Cr1 Li1 O2 (space group C2/m) was studied in PBEsol+U, where its total magnetic moment per atom equals 0.00 μB per atom. Within PBE, Ge1 O6 Si2 (space group C222) (+3% axial strain in the [010] direction) is found to have a V/N of 15.0 Å^3/atom. Al3 As2 Sb1 (space group C222) was studied in PBEsol, where its mh* (harmonic average over directions) equals 0.212 m_e and its relative energy E_rel (reference: I4̄m2 ordering) equals -0.661 meV per atom. B2 YZn (space group Pm-3m) (-1% biaxial strain in the (111) plane) was studied in LDA, where its DOS near EF (about ±0.2 eV) equals 1.175 states/eV per atom, its mean carrier speed at the Fermi energy equals 2.730 10⁵ m/s, its strain energy equals 1.732 meV per atom and its avg. in-plane stress (+ = tension) equals -1.464 GPa. Within PET-OMAD-S+D3(BJ) (machine-learned potential), Ga2 In1 Sb3 (space group P3m1) is found to have a C44 of 19.94 GPa, a Poisson's ratio from the Hill-averaged bulk and shear moduli of 0.301, a Vickers hardness (empirical model) of 3.461 GPa, a polycrystalline longitudinal sound velocity of 3.715 km/s, an isotropic aggregate VS of 1.983 km/s and a ΘD (elastic) of 213.7 K. cubic SrSnO₃ was studied in r2SCAN (remark: doubtful: it includes the strain energy of another functional's geometry), where its energy relative to the Pnma phase equals 32.17 meV per atom. NaLaSn2O6 (space group I-42m) was studied in BLYP, where its V/N equals 14.1 Å^3/atom. Ba1 Ca1 Sb4 (space group Pm) was studied in PET-OMAD-S (machine-learned potential), where its V/N equals 30.8 Å^3/atom. C2 Mo1 Ta1 V1 (space group R3m) was studied in WC (remark: doubtful: it includes the strain energy of another functional's geometry), where its ΔEf equals -0.44 eV/atom. Within PBE+D3, Au5 Cu1 Sn6 (space group P3̄m1) ((0001)-plane biaxial strain: +1.6%) is found to have a DOS near EF (about ±0.4 eV) of 0.346 states/eV per atom. Within PW91, Bi1 Li1 Te2 (space group R3̄m) is found to have a V/N of 30.0 Å^3/atom. Within PBEsol, In4AlP5 (space group R3m) (+2% uniaxial strain along [0001], other dimensions held) is found to have a mh* (harmonic average over directions) of 0.157 m_e, a strain energy of 3.899 meV per atom and a uniaxial normal stress (compression negative) of 2.564 GPa. Within r2SCAN, O9 Pb3 Sn1 Zr2 (space group Cm) (remark: doubtful) is found to have a mh* (harmonic average over directions) of 0.985 m_e. Within PBEsol, Hf3Ti2N5 (space group R-3m) (-0.75% biaxial strain in the (0001) plane) is found to have a DOS near EF (about ±0.2 eV) of 0.331 states/eV per atom, a strain energy of 2.048 meV per atom and an avg. in-plane stress (+ = tension) of -3.918 GPa. As2 Cd1 Mg2 (space group P3̄m1) was studied in PBE (remark: without LO-TO splitting), where its highest phonon wavenumber at q = 0 (without LO–TO splitting) equals 261 1/cm. WS2 (space group P63/mmc) was studied in optB88-vdW (remark: without LO-TO splitting), where its highest phonon wavenumber at q = 0 (without LO–TO splitting) equals 426 1/cm. When it is measured, the highest zone-centre phonon is 438.3 cm⁻¹ (powder, 300 K, infrared reflectance). N2 Sc1 Y1 (space group P4/mmm) was studied in PBEsol, where its density equals 5.238 g/cm3, its avg. NN distance rNN equals 2.337 Å, its lattice parameter along the a axis equals 3.314 Å, its c lattice constant equals 4.673 Å and its average of the 6 shortest interatomic distances from the Y site equals 2.341 Å. ZrCo6Ge3Si3 (space group P-6m2) was studied in MS2, where its DOS near EF (about ±0.4 eV) equals 0.471 states/eV per atom. Within LDA, Al2 Se3 (space group P3̄m1) (remark: doubtful: the gap is so narrow that the bands may be inverted) is found to have an electron effective mass of 0.25 m_e. Within r2SCAN, Hf1 O4 Zr1 (space group P4/mmm) (using the ZrTiO₄ cell parameters) is found to have a mh* (harmonic average over directions) of 0.692 m_e. O6 Pb2 Ti1 Zr1 (space group I4mm) ((100)-plane biaxial strain: +2%) was studied in PET-OMAD-S (machine-learned potential), where its V/N equals 13.7 Å^3/atom. Fe2 Mn1 Ni5 Pt4 (space group Pmmm) (+2% axial strain in the [100] direction) was studied in PBEsol, where its lattice parameter along the a axis equals 3.713 Å, its cell length b equals 3.679 Å, its c lattice constant equals 10.98 Å, its density equals 13.72 g/cm3, its avg. NN distance rNN equals 2.558 Å and its minimum first-shell coordination distance d_min of Mn equals 2.585 Å. Within PBE, LiH (space group Fm-3m) is found to have a V/N of 8.1 Å^3/atom. As measured, it has a volume of 8.16 Å³/atom (diffraction). antiperovskite Co₃SnC (space group Pm3̄m) (FM spin arrangement) was studied in PBEsol, where its calculated bandgap energy equals 0.00 eV.